We ran HSE12 on the (11-20) surface of In4AlN2As3 [R3m] (7.8 Å film) and found that its theoretical minimum direct band gap is 1.244 eV.

When the (100) face of Sn2Pb3SSe4 [#139] (film 4.2 angstroms in thickness) is calculated with r2SCAN+rVV10, the theoretical minimum direct band gap is 1.711 eV.

We ran HISS on a sheet of Bi2Se2Te [#160] (3-layer stack) and found that its theoretical minimum direct band gap is 0.509 eV. In the lab, bulk Bi2Se2Te (alloy, R-3m) shows a band gap of 0.25 eV (ARPES at 10-80 K).

When the (010) face of Cd3Mg2S4Se [#44] (film 8.2 angstroms in thickness) is calculated with HSE03, the theoretical minimum direct band gap is 2.557 eV.

We ran BEEF-vdW on the (100) face of Hg2Cd2MgS5 [#44] (film 8.2 angstroms in thickness) and found that its theoretical minimum direct band gap is 1.325 eV.

When the (100) surface of AgCuIn2Te4 [I-42m] (12.6 Å film) is calculated with HSE06, the theoretical minimum direct band gap is 0.946 eV.

We ran r2SCAN+SOC on the (100) face of Cd3Se2Te [#44] (film 13.2 angstroms in thickness) and found that its theoretical minimum direct band gap is 1.464 eV.

When the (010) face of HgMg2S3 [#43] (film 6.1 angstroms in thickness) is calculated with PBEsol, the theoretical minimum direct band gap is 2.331 eV.

When a sheet of MoSSe [#160] (2-layer stack) is calculated with HISS, the theoretical minimum direct band gap is 2.147 eV and the harmonic average of the effective mass of holes over crystal directions is 0.948 mₑ.

When the (100) surface of CdHg2Zn2Se5 [I-4m2] (6.3 Å film) is calculated with HISS, the theoretical minimum direct band gap is 2.178 eV.

When a (100) film of KCuO2 (potassium cuprate(III)) (ca. 9 Å thick) is calculated with HISS, the theoretical minimum direct band gap is 3.605 eV.

When SnBr2 (tin dibromide) [#164] is calculated with HSE06, the theoretical minimum direct band gap is 2.740 eV. Measurements on SnBr2 (Pnma) find a band gap of 3.4 eV (powder, 300 K, diffuse reflectance).

When SnCd2Cs2Te4 [#12] is calculated with HSE06, the theoretical minimum direct band gap is 1.827 eV.

We ran HSE06 on ordered PdSe0.5S1.5 [#4] (remark: doubtful: it relaxed to a cell whose proportions differ from the given one's by over 8%) and found that its theoretical minimum direct band gap is 2.274 eV.

When the (001) face of α-dimagnesium tricarbide (film 5.6 angstroms in thickness) is calculated with HISS, the theoretical minimum direct band gap is 1.652 eV.

We ran HSEsol on the (11-20) face of Zn2HgMgS4 [#160] (film 9.8 angstroms in thickness) and found that its theoretical minimum direct band gap is 2.637 eV.

We ran HSE06+D3(BJ) on a sheet of ZrTiS2Se2 [P2/m] (1 layer) and found that its theoretical minimum direct band gap is 0.741 eV.

We ran HSE06+D3 on a sheet of ordered W0.5Mo0.5S2 [#8] (1 ML) and found that its theoretical minimum direct band gap is 2.321 eV. In the lab, bulk W0.5Mo0.5S2 (alloy, P63/mmc) shows a smallest direct gap of 1.86 eV (300 K, A exciton transition energy, exciton binding not added).

When the (100) face of ordered PbS0.75Se0.25 [#59] (film 8.4 angstroms in thickness) is calculated with PBEsol, the theoretical minimum direct band gap is 1.204 eV.

We ran r2SCAN+rVV10 on ordered FrBr0.4I0.6 [#12] and found that its theoretical minimum direct band gap is 3.916 eV.

We ran HSEsol on KHBr2 [P63/mmc] and found that its theoretical minimum direct band gap is 5.582 eV.

When a sheet of In2SiS2Se [#2] (1 ML) is calculated with HSE06, the theoretical minimum direct band gap is 2.781 eV.

When a (010) film of CaO3 (ca. 9 Å thick) is calculated with HSE06, the theoretical minimum direct band gap is 4.754 eV.

When the (100) face of CdAg2SiTe4 [#121] (film 15.7 angstroms in thickness) is calculated with HSE06, the theoretical minimum direct band gap is 1.489 eV.